Calculated properties

Calculations on trigonal RbLaS₂ (No. 164) with HSE06 yield a theoretical minimum direct band gap of 3.881 eV. Calculations on tetragonal MgZnTe₂ (No. 115) (-2.4% axial strain in the [001] direction) with rSCAN yield a theoretical minimum direct band gap of 1.985 eV. With rVV10, we obtain for orthorhombic Zn₆SeSTe₄ (No. 23) a theoretical minimum direct band gap of 0.286 eV. With r²SCAN, we obtain for monoclinic K₂Ag₂ThS₄ (No. 12) (+1.6% axial strain in the [100] direction) a theoretical minimum direct band gap of 1.885 eV. With HSE06, we obtain for Ba2SrGa2AsP3 (Cm) a theoretical minimum direct band gap of 0.661 eV. Calculations on monoclinic HgPb₂Br₄ (No. 12) with DD-RSH-CAM yield a theoretical minimum direct band gap of 2.590 eV. With r2SCAN0, we obtain for rhombohedral SnZnSe₂ (No. 160) a theoretical minimum direct band gap of 1.883 eV. Calculations on Cs2Y2S3Te (P3m1) (-4.5% biaxial strain in the (0001) plane, other dimensions held) with r²SCAN yield a theoretical minimum direct band gap of 1.700 eV. With Hartree-Fock, we obtain for Sc2InGaN4 (Cmmm) a theoretical minimum direct band gap of 8.784 eV. Calculations on orthorhombic Fr₄Au₄Se₃S (No. 44) (at 3 GPa) with HSE06 yield a theoretical minimum direct band gap of 2.783 eV. With HSE06, we obtain for monoclinic HfO₂ (No. 14) (-2% biaxial strain parallel to (010)) a theoretical minimum direct band gap of 5.893 eV. Experimentally, unstrained HfO2 (monoclinic, P21/c) has a smallest direct gap of 5.61 eV (powder, 300 K, diffuse reflectance). With r2SCAN+D3(BJ), we obtain for monoclinic Mg₂Zn₄S₃Se₃ (No. 10) (using the Mg₂Cd₄S₃Se₃ cell parameters) a theoretical minimum direct band gap of 0.677 eV. Calculations on rhombohedral CdAlSbSe (No. 160) with HSE06 yield a theoretical minimum direct band gap of 1.234 eV. Calculations on rhombohedral NaGeCl₃ (No. 161) (+1.5% biaxial strain parallel to (0001)) with vdW-DF2 yield a theoretical minimum direct band gap of 2.978 eV. Calculations on ScPSe3 (P21/m) with r2SCAN0 yield a theoretical minimum direct band gap of 1.510 eV. Calculations on CdGa2S4 (I-4) (on the lattice of ZnGa2S4) with HSE06 yield a theoretical minimum direct band gap of 3.494 eV. As measured, unstrained CdGa2S4 (thiogallate, I-4) has a smallest direct gap of 3.25 eV (300 K, forbidden transition, optical). Calculations on half-Heusler ScAuSn (No. 216) (at 4 GPa) with HSE06 yield a theoretical minimum direct band gap of 1.837 eV. Calculations on rhombohedral LuCuO₂ (No. 166) (-1% biaxial strain parallel to (101̄0)) with r2SCAN+D3(BJ)-ATM yield a theoretical minimum direct band gap of 2.941 eV. Calculations on rhombohedral Pb₄CdS₅ (No. 166) (using the Pb₄CdSe₅ cell parameters) with r²SCAN yield a theoretical minimum direct band gap of 1.099 eV. With N12-SX, we obtain for chalcopyrite CuInS₂ (+3% (001) biaxial strain, out-of-plane dimension fixed) a theoretical minimum direct band gap of 1.186 eV, a total energy per atom referenced to zero strain of 15.82 meV/atom and a mean in-plane stress σ∥ (positive = tensile) of 3.947 GPa. In the lab, unstrained CuInS2 (chalcopyrite, I-42d) shows a band gap of 1.53 eV. Calculations on cubic Ba₂ZrTiO₆ (No. 225) with revPBE0 yield a theoretical minimum direct band gap of 4.673 eV. With HSE06, we obtain for rhombohedral Ti₂Se₃ (No. 167) (+1% biaxial strain parallel to (0001)) (remark: doubtful) a theoretical minimum direct band gap of 1.009 eV. With HSE06, we obtain for orthorhombic PbCd₃Se₃Te (No. 25) (-1.5% biaxial strain parallel to (010)) a theoretical minimum direct band gap of 2.248 eV. Calculations on monoclinic HfTiSe₄ (No. 12) (using the HfSnSe₄ cell parameters) with HISS yield a theoretical minimum direct band gap of 1.149 eV.